How well do first-principles methods describe GdCo4B (P6/mmm)?

### Lattice constant a
| source | value | notes |
|---|---|---|
| experiment | 5.034 Å | CeCo4B type, 298 K |
| DFT-PBEsol | 4.95 Å | calculated |
| PBE+U | 5.043 Å | calculated |

### Lattice constant c
| source | value | notes |
|---|---|---|
| experiment | 6.879 Å | CeCo4B type, 298 K |
| DFT-PBEsol | 6.743 Å | calculated |
| PBE+U | 6.824 Å | calculated |

### Net moment
| source | value | notes |
|---|---|---|
| experiment | 0.555 μB | saturation moment per atom, extraction magnetometry at low temperature |
| PBE+U | 0.541 μB/atom | calculated |
| DFT (r2SCAN) | 0.423 μB/atom | calculated |